Calculated properties

compound & space group & case & theory & remark & result & lab value \\
\hline
lutetium nickel borocarbide (LuNi$_{2}$B$_{2}$C) & I4/mmm, tetragonal & - & PBEsol & - & room-temperature resistivity 39.4 μΩ-cm & resistivity = 36 μΩ cm (single crystal, 300 K, dc transport) \\
sphalerite-type cadmium telluride & - & - & PBEsol & - & a-axis length 6.501 Å; density ρ 5.801 g/cm3; average nearest-neighbor distance 2.815 Å; min. Te–1NN distance 2.815 Å; longest Te–X distance (X = first-shell neighbor) 2.815 Å & a = 6.481 Å, density = 5.86 g/cm³ (cubic) \\
ZnTe & F-43m & - & GLLB-SC & - & direction-averaged hole mass m$_{h}$ (harmonic mean) 0.214 m_e & hole mass = 0.65 m_e (298 K) \\
Mg$_{2}$CaAs$_{2}$ & P-3m1, trigonal & biaxial ε$_{∥}$ = -0.75%, (0001) plane & PBEsol & - & a-axis length 4.305 Å; c-axis length 7.074 Å; density ρ 3.489 g/cm3; average nearest-neighbor distance 2.708 Å; min. As–1NN distance 2.625 Å; longest As–X distance (X = first-shell neighbor) 3.038 Å & unstrained Mg2CaAs2 (Al2CaSi2 type, P-3m1): density = 3.4 g/cm³ (X-ray density); unstrained Mg2CaAs2 (CaAl2Si2 type, trigonal, P-3m1): a = 4.34, c = 7.13 Å (literature diffraction) \\
NaCl-type scandium monosulfide & - & biaxial ε$_{∥}$ = +3%, (111) plane & PET-MAD-S 1.6 (machine-learned potential) & - & lowest ω$_{opt}$(Γ) (< 0 if imaginary) 297.5 1/cm & - \\
molybdenum phosphide (MoP) & P-6m2, hexagonal & - & r²SCAN & without LO-TO splitting & top zone-centre optical mode 409 1/cm & highest zone-centre phonon = 409 cm⁻¹ (single crystal, Raman at room temperature) \\
ZnBeSe$_{2}$ & R3m, rhombohedral & biaxial ε$_{∥}$ = +1%, (0001) plane & PBEsol & - & average volume per atom 19.9 Å³ per atom & - \\
rock-salt LaS & Fm-3m & - & PBE & - & DOS within ~0.2 eV of E$_{F}$ 0.553 states/eV per atom; mean carrier speed at the Fermi energy 7.132 10⁵ m/s; direction-averaged Drude plasma frequency 5.844 eV; ρ$_{0λ}$ averaged over transport directions 10.97 10⁻¹⁶ Ω m²; Voigt–Reuss–Hill shear modulus 37.07 GPa; Hill-averaged Young's modulus 96.77 GPa & - \\
ordered Sc$_{0.5}$Ga$_{0.5}$N & R-3m, rhombohedral & under 16 GPa pressure & GW (G0W0 from PBE) & - & calculated band gap 2.56 eV & - \\
SrAlGeH & P3m1 & - & r2SCAN+rVV10 & doubtful: it includes the strain energy of another functional's geometry & formation energy from the elements -0.63 eV per atom & - \\
AlBP2 & P3m1 & +3% uniaxial strain along [1-100] & PBE & - & average volume per atom 16.5 Å³ per atom & - \\
ordered ZnS$_{0.5}$Se$_{0.5}$ & P3m1, trigonal & biaxial ε$_{∥}$ = -1.5%, (0001) plane & PBE+D3(BJ) & - & E(ε) − E(0) 4.708 meV atom⁻¹; mean in-plane normal stress in the tension-positive convention -2.187 GPa & - \\
rock salt yttrium monosulfide & Fm-3m, cubic & - & PBEsol & - & bulk modulus B$_{0}$ 105 GPa & bulk modulus = 96.9 GPa (single crystal, sound velocity at 30 MHz) \\
ZrVC$_{2}$ & P-6m2, hexagonal & - & r²SCAN & - & elastic modulus C$_{13}$ 88.37 GPa; elastic modulus C$_{33}$ 521.3 GPa; elastic modulus C$_{44}$ 136.9 GPa; direction-averaged Drude plasma frequency 3.573 eV; bare in-plane plasma frequency ω$_{p}$,ab 2.606 eV; ħω_p,c 4.972 eV & - \\
GaYN$_{2}$ & I-42d, tetragonal & - & PET-OMAD-S (machine-learned potential) & without LO-TO splitting & top zone-centre optical mode 632 1/cm & - \\
rock salt scandium arsenide & - & - & PBEsol & - & average volume per atom 19.9 Å³ per atom & volume = 20.39 Å³/atom (diffraction) \\
MoTa & P4/nmm, tetragonal & superlattice with 2/2 periodicity & PBE & - & DOS within ~0.4 eV of E$_{F}$ 0.656 states/eV per atom & - \\
ReSTe & F-43m, cubic & - & LDA & - & average volume per atom 20.7 Å³ per atom & volume = 21.11 Å³/atom (296 K, diffraction) \\
cubic gallium arsenide & - & +2.4% uniaxial deformation along [110] & PBEsol on HSE06 bands+SOC & - & μ$_{n}$ (directional avg., T = 300 K) 9932 cm2/V·s; electron mobility along the stress direction at 300 K 9705 cm2/V·s; average electron mobility perpendicular to the stress at 300 K 10040 cm2/V·s; μ$_{h}$ (300 K, directional average) 691.8 cm2/V·s; hole mobility along the stress direction at 300 K 352.2 cm2/V·s; μ$_{p}$ (⊥ stress, avg., 300 K) 861.5 cm2/V·s & unstrained GaAs (F-43m): hole mobility = 400 cm²/(V s) (low field); unstrained GaAs (cubic, F-43m): electron mobility = 8500 cm²/(V s) (300 K) \\
delta′-NbN & P63/mmc & -1.2% biaxial strain in the (0001) plane & PBEsol & - & in-plane ρλ product 25.26 10⁻¹⁶ Ω m²; product of resistivity and electron mean free path along the c direction 17.44 10⁻¹⁶ Ω m²; E(ε) − E(0) 7.182 meV atom⁻¹; mean in-plane normal stress in the tension-positive convention -9.405 GPa & - \\
calcium carbide-I & I4/mmm, tetragonal & +1% uniaxial deformation along [110] & PBEsol & without LO-TO splitting & top zone-centre optical mode 1862 1/cm & unstrained CaC2 (I4/mmm): highest zone-centre phonon = 1860 cm⁻¹ (powder) \\
luzonite-type Al$_{0.25}$Ga$_{0.75}$As & - & - & PET-OMAD-S (machine-learned potential) & - & Voigt–Reuss–Hill shear modulus 37.08 GPa; Hill-averaged Young's modulus 93.30 GPa; largest normal-mode wavenumber at the simulation cell's Brillouin-zone center 343.7 1/cm; formation energy referenced to the F-43m phases of GaAs and AlAs 3.336 meV atom⁻¹; VRH Poisson's ratio 0.258; Vickers hardness (empirical model) 5.598 GPa & - \\
Ca3SiN & Pm-3m & - & PW91 & - & calculated band gap 0.00 eV & - \\
β-cristobalite silica & I-42d, tetragonal & under 4 GPa pressure & PBEsol & - & average volume per atom 13.0 Å³ per atom & SiO2 (P3221) at ambient pressure: volume = 12.57 Å³/atom (diffraction) \\